crystal & space group & case & theory & remark & result & observed \\
\hline
MnFe₂Pd₃Ni₆ & Pmm2, #25 & - & PBEsol & - & ΔHf -0.06 eV/atom & - \\
Zr4SSe6Te & P3m1 & - & GFN1-xTB (tight binding) & doubtful: it relaxed to a cell whose proportions differ from the given one's by over 8% & mean atomic volume 24.4 Å^3/atom & - \\
GaInN₂ & R3̄m, #166 & - & PET-OMat-S (machine-learned potential) & - & Voigt–Reuss–Hill shear modulus 65.80 GPa; isotropic Young's modulus in the Voigt–Reuss–Hill (VRH) scheme 175.2 GPa; elastic modulus C11 275.3 GPa; elastic modulus C12 165.6 GPa; elastic modulus C13 82.67 GPa; elastic modulus C33 345.5 GPa & - \\
MnCoNi₆ & P4/mmm, #123 & - & PET-OMat-S (machine-learned potential) & - & ΔHf -0.05 eV/atom & - \\
VMoSSeTe₂ & P3m1, #156 & - & PBE+D3(BJ) & - & a-axis lattice constant 3.363 Å; c lattice constant 25.59 Å; mass per unit volume 6.799 g/cm3; average distance from each atom to its closest neighbor 2.527 Å; shortest Mo nearest-neighbour distance 2.425 Å; maximum distance from Mo to its first-shell neighbors 2.719 Å & - \\
AgPtAu₂ & P6̄m2, #187 & - & r2SCAN & - & density of electronic states g(E) within roughly 0.2 eV on either side of the Fermi level 0.344 states/eV per atom & - \\
Rb2HgF4 & I4/mmm & at 0.5 GPa & PBEsol & - & directional harmonic mean hole mass ⟨1/mh*⟩⁻¹ 0.820 m_e & - \\
CsSnI₂Br perovskite & P4/mmm, #123 & - & PBEsol & - & lowest optical-branch frequency at the BZ center (negative for an imaginary mode) -62.96 cm⁻¹ & - \\
HfNiGeSi & Pmn2₁, #31 & -2.4% biaxial strain in the (010) plane & AM05 & - & density of electronic states g(E) within roughly 0.2 eV on either side of the Fermi level 0.248 states/eV per atom & - \\
MnCdZn₂O₄ & Pm, #6 & - & PBE & - & mean atomic volume 13.7 Å^3/atom & - \\
Ga₄As₃P & P4̄3m, #215 & - & PBE & - & ΔHf -0.36 eV/atom & - \\
YInGa4Al2N8 & Pm & +2.4% uniaxial strain along [100] & PBEsol & - & directional harmonic mean hole mass ⟨1/mh*⟩⁻¹ 0.850 m_e; energy relative to the unstrained structure 4.643 meV atom⁻¹; uniaxial stress σ (positive in tension) 5.116 GPa & - \\
MoWTe₄ & - & nanosheet & PBEsol & - & EA 3.67 eV & - \\
cubic perovskite rubidium germanium iodide & - & - & r2SCAN & - & mean atomic volume 41.7 Å^3/atom & volume = 43.07 Å³/atom (diffraction) \\
Li₂NaGa₂ & I4/mmm, #139 & - & PET-OMAD-S (machine-learned potential) & - & ΔHf -0.04 eV/atom & - \\
Si (silicon) & C2/m, #12 & +3.6% uniaxial strain along [100], other dimensions held & GFN1-xTB (tight binding) & - & directional harmonic mean hole mass ⟨1/mh*⟩⁻¹ 0.368 m_e; energy relative to the unstrained structure 9.782 meV atom⁻¹; uniaxial stress σ (positive in tension) 3.660 GPa & unstrained Si (diamond, Fd-3m): hole mass = 0.52 m_e (300 K) \\